Calculated properties

AgLi3Se2 in R-3m was studied in DFT-PBEsol, where its lowest optical-branch frequency at the BZ center (negative for an imaginary mode) equals -47.59 cm^-1.

HfTi3O8 in Cm was studied in PET-MAD-S 1.6 (machine-learned potential), where its cell volume per atom equals 12.6 Å^3/atom.

ScAlN2 in R3m was studied in PET-OMat-S (machine-learned potential) (remark: without LO-TO splitting), where its top zone-centre optical mode equals 679 cm^-1.

Within DFT-PBEsol, ordered Cd<sub>0.5</sub>Mg<sub>0.5</sub>S<sub>0.75</sub>Te<sub>0.25</sub> in P3m1 is found to have a hole eff. mass (directional harmonic avg.) of 0.288 m_e.

beta-Si<sub>3</sub>N<sub>4</sub> (P63/m symmetry prior to optimization) was studied in PET-OMAD-S (machine-learned potential), where its cell volume per atom equals 10.5 Å^3/atom. Measurements on Si3N4 (P63/m) find a volume of 10.40 Å³/atom (295 K, diffraction).

VN in P6<sub>3</sub>/mmc was studied in DFT (LDA), where its cell volume per atom equals 8.2 Å^3/atom. Measurements on VN (Fm-3m) find a volume of 8.82 Å³/atom (293 K, diffraction).

Within DFT-PBEsol, BaMnSb<sub>2</sub> in I4/mmm (remark: not the ground state) is found to have a cell volume per atom of 28.7 Å^3/atom. In experiments on it, the volume is 31.22 Å³/atom (diffraction).

ordered Mg<sub>0.5</sub>Zn<sub>0.5</sub>Se in R3m was studied in DFT-PBEsol, where its electron band mass equals 0.13 m_e.